DFT results

At the SevenNet-0 (machine-learned potential) level, orthorhombic La₂MgGe₃Si₃ (space group Amm2, no. 38) (remark: doubtful: it relaxed to a cell whose proportions differ from the given one's by over 8%) shows a mean atomic volume of 22.6 A^3/atom. At the DFT-LDA level, InGa5As5Sb (space group P3m1) shows a mean atomic volume of 23.9 A^3/atom. According to SevenNet-0+D3(BJ) (machine-learned potential), WMoS4 (space group P-6m2) (at 1.5 GPa) has a mean atomic volume of 16.8 A^3/atom. At the PBE+U level, hexagonal EuRh₆Si₄ (europium rhodium silicide) (space group P-6m2, no. 187) shows a mean atomic volume of 14.9 A^3/atom. At the PET-OMat-S+D3(BJ) (machine-learned potential) level, monoclinic SbTaCl₈ (space group P2, no. 3) shows a mean atomic volume of 29.0 A^3/atom. According to PET-OMat-S (machine-learned potential), rhombohedral InGa₄As₅ (indium gallium arsenide) (space group R3m, no. 160) (+1.6% strain applied along the [1-100] axis) has a mean atomic volume of 25.2 A^3/atom. At the PET-OMat-S (machine-learned potential) level, orthorhombic AuCuO (gold copper oxide) (space group Cmme, no. 67) (P = 1.5 GPa) shows a mean atomic volume of 15.3 A^3/atom. At the MACE-MPA-0 (machine-learned potential) level, trigonal Cu₂ZnSnO₄ (copper zinc tin oxide) (space group P-3m1, no. 164) shows a mean atomic volume of 13.7 A^3/atom. According to DFT-LDA, L11 PdPt (space group R-3m) has a mean atomic volume of 14.5 A^3/atom. At the GGA-PBEsol level, orthorhombic KLaTi₂O₆ (potassium lanthanum titanium oxide) (space group Amm2, no. 38) shows a mean atomic volume of 11.8 A^3/atom. At the PBE+D3(BJ) level, hexagonal SnSSe (space group P6₃mc, no. 186) shows a mean atomic volume of 22.9 A^3/atom. According to r2SCAN meta-GGA, TaVO5 (space group P21/m) (-1.5% biaxial strain in the (010) plane) has a mean atomic volume of 12.7 A^3/atom. Measurements on unstrained TaVO5 (Pnma) find a volume of 16.19 Å³/atom (diffraction).